{"compound": "TiNbN₂", "space_group": "#156", "method": "DFT (PBEsol)", "DOS within ~0.2 eV of E_F [states/eV per atom]": 0.691, "avg. Fermi velocity v_F [10⁵ m/s]": 2.883}
{"compound": "CdSiAs₂", "system": "slab cut parallel to the (112̄0) plane, thickness: approx. 8 Å, indexing: ordered cell", "method": "DFT (r2SCAN)", "computed smallest direct gap [eV]": 0.689}
{"compound": "δ′-LiAl3", "space_group": "Pm-3m", "system": "(111) surface, 11.6 Å film", "method": "DFT (PBEsol)", "surface energy per unit area [J m⁻²]": 0.90}
{"compound": "Al₂NP", "space_group": "#160", "system": "(112̄0) slab, 7.0 Å thick film", "method": "vdW-DF", "ionization energy [eV]": 5.33}
{"compound": "PdCd₃", "system": "slab cut parallel to the (111) plane, around 7 angstroms thick, outermost cadmium swapped out for mercury", "method": "DFT (PBEsol)", "work function Φ [eV]": 4.52}
{"compound": "MnCuInAl", "space_group": "#99", "method": "DFT (PBE)", "net magnetization [μB per atom]": 0.65}
{"compound": "2H-WSe₂", "system": "neutral Se-site vacancy, 24-atom supercell", "method": "rVV10", "computed widest band gap in the vicinity of the Fermi level [eV]": 0.532, "computed energy of the lowest unoccupied state relative to the highest occupied state [eV]": 0.532, "experiment": "undoped WSe2 (P63/mmc): band gap = 1.22 eV (indirect)"}
{"compound": "HfTiO₄", "space_group": "#12", "system": "(001) slab, 19.4 Å thick film", "method": "DFT (r2SCAN)", "avg. NN distance r_NN [angstrom]": 1.900, "film thickness measured between the outermost atomic centers [angstrom]": 17.74, "min. internuclear distance [angstrom]": 1.791}
{"compound": "VPtNi", "space_group": "#47", "system": "(110) slab, 4.3 Å thick film", "method": "MACE-MPA-0 (machine-learned potential)", "surface energy per unit area [J m⁻²]": 1.73}
{"compound": "Fe", "space_group": "#225", "system": "(111) slab, 15.7 Å thick film", "method": "DFT (PBE)", "remark": "doubtful", "DOS within ~0.2 eV of E_F [states/eV per atom]": 1.956}
{"compound": "KBa₂AsBr₂", "space_group": "#38", "system": "Sr-for-Ba substitution, 1 out of 8", "method": "HSE06+D3(BJ)-ATM", "computed widest band gap in the vicinity of the Fermi level [eV]": 1.621, "computed energy of the lowest unoccupied state relative to the highest occupied state [eV]": 1.621}
{"compound": "LuSc₃Os₈", "space_group": "#156", "method": "DFT (r2SCAN)", "D_calc [g/cm³]": 15.14, "avg. NN distance r_NN [angstrom]": 2.703, "a-axis lattice constant [angstrom]": 5.182, "lattice parameter c [angstrom]": 8.638, "mean separation ⟨d⟩ between lutetium and its 16 closest neighbors [angstrom]": 3.097, "mean separation ⟨d⟩ between scandium and its 16 closest neighbors [angstrom]": 3.087}
{"compound": "InAl₂GaO₆", "space_group": "#146", "method": "HSE06@PBE", "computed bandgap energy [eV]": 4.76}
{"compound": "Al2AsPO8", "space_group": "I-4", "system": "neutral O vacancy (site 4 of 4), 24-atom cell", "method": "RPBE", "computed widest band gap in the vicinity of the Fermi level [eV]": 4.792, "computed energy of the lowest unoccupied state relative to the highest occupied state [eV]": 4.792}
{"compound": "In₂GaAs₂Sb", "space_group": "#44", "system": "(100) slab, 8.8 Å thick film", "method": "DFT (PBE)", "EA [eV]": 3.98}
{"compound": "Na₂Ge₂Se₅", "space_group": "#63", "system": "As-for-Se substitution (site 2 of 5), 1 out of 20", "method": "PBE+D3(BJ)", "remark": "doubtful: it includes the strain energy of another functional's geometry", "energy of substitution [eV]": 1.91}
{"compound": "CaCdF4", "space_group": "R-3m", "system": "(11-20) surface, 5.7 Å film", "method": "DFT (PBEsol)", "EA [eV]": 2.89}
{"compound": "Sc3In2N5", "space_group": "Immm", "system": "(010) surface, 9.1 Å film", "method": "MACE-MPA-0 (machine-learned potential)", "surface energy per unit area [J m⁻²]": 1.10}
{"compound": "Al2AsP", "space_group": "P3m1", "system": "(11-20) surface, 5.9 Å film", "method": "HSE06@PBE", "computed bandgap energy [eV]": 1.80}
{"compound": "alpha-quartz SiO2", "space_group": "P3121", "method": "HSE06@PBE", "computed smallest direct gap [eV]": 7.970, "experiment": "SiO2 (P42/mnm): optical gap = 8.75 eV (single crystal, 290 K, optical absorption threshold)"}
{"compound": "Cu2InAlSe4", "space_group": "I-4", "system": "neutral In vacancy, 32-atom cell, from the pure elements", "method": "DFT (PBEsol)", "ΔE_f [eV]": 2.38}
{"compound": "Mo₂CoS₄", "space_group": "#12", "system": "(100) slab, 5.6 Å thick film", "method": "DFT (PBE)", "computed bandgap energy [eV]": 0.00}
{"compound": "AgTe₃", "space_group": "#229", "method": "PET-OMAD-S (machine-learned potential)", "G_Hill [GPa]": 20.40, "aggregate Young's modulus Y (VRH) [GPa]": 54.79, "elastic stiffness constant C11 [GPa]": 117.1, "elastic stiffness constant C12 [GPa]": 28.66, "elastic stiffness constant C44 [GPa]": 11.44, "Poisson's ratio from the Hill-averaged bulk and shear moduli": 0.343}
{"compound": "Sn4S5Se3", "space_group": "Pm", "method": "DFT-LDA", "remark": "doubtful", "electron effective mass m* [mₑ]": 0.31}
{"compound": "In₂AlP₂As", "space_group": "#156", "system": "(112̄0) slab, 4.2 Å thick film", "method": "DFT-LDA", "ionization energy [eV]": 5.72}
{"compound": "H₂ZnSiO₄", "space_group": "#6", "system": "Sb-for-Si substitution, 1 out of 4", "method": "PET-OMat-S (machine-learned potential)", "energy of substitution [eV]": 4.50}
{"compound": "Heusler FeCo2In", "space_group": "Fm-3m", "system": "(110) surface, 6.2 Å film", "method": "PW91", "work function Φ [eV]": 4.38}
{"compound": "KNaBiNbO₆", "space_group": "#216", "method": "PW91", "remark": "doubtful: it includes the strain energy of another functional's geometry", "ΔH_f [eV atom⁻¹]": -1.78}
{"compound": "Ga3As2Sb", "space_group": "Imm2", "method": "revPBE", "remark": "doubtful: it includes the strain energy of another functional's geometry", "ΔH_f [eV atom⁻¹]": -0.25}
{"compound": "MgZnSiGeO₆", "space_group": "#146", "method": "PBEsol+D3(BJ)", "remark": "doubtful: it includes the strain energy of another functional's geometry", "formation energy referenced to the R3 phases of MgZnSi₂O₆ and MgZnGe₂O₆ [meV per atom]": 6.835}
{"compound": "HfTiGe₂Si₂", "space_group": "#5", "system": "(100) slab, 6.5 Å thick film", "method": "DFT (PBE)", "remark": "doubtful: it includes the strain energy of another functional's geometry", "surface energy per unit area [J m⁻²]": 1.54}
{"compound": "Hg₅S₄Se", "space_group": "#119", "system": "(100) slab, 6.3 Å thick film", "method": "WC", "computed bandgap energy [eV]": 1.10}